When a (010)-oriented slab of TlF (≈9 Å thick, Tl → Cs substitution at the outermost Tl sites) is calculated with HSE06, the theoretical energy band gap is 4.24 eV. We ran HSE06 on the (001) surface of Sr3SiO (Pnma) (10.6 Å film) and found that its theoretical energy band gap is 0.46 eV. As measured, bulk Sr3SiO (Pnma) has a band gap of 0.84 eV (powder, diffuse reflectance). When Ti4NiPt3Ge4 (P-43m) is calculated with evGW0@r²SCAN, the theoretical energy band gap is 1.09 eV. We ran HISS on the (100) facet of Ba2HgSbBi (Cmc21) (9.8 Å thick film) and found that its theoretical energy band gap is 1.35 eV. When the (110) surface of Ni5Ga4Al (P4/mmm) (8.2 Å film) is calculated with LDA, the theoretical energy band gap is 0.00 eV. When the (11-20) facet of LaAg2Zn (R-3m) (6.9 Å thick film) is calculated with HSE12+SOC, the theoretical energy band gap is 0.00 eV. When a (110) film of CdZnS2 (about 10 Å thick ({21-30} on the underlying hexagonal axes), with O for the outermost S) is calculated with HISS, the theoretical energy band gap is 3.53 eV. We ran HSE06+D3 on an atomically thin sheet of RhPCl2 (P3m1) (layer count 3) and found that its theoretical energy band gap is 1.66 eV.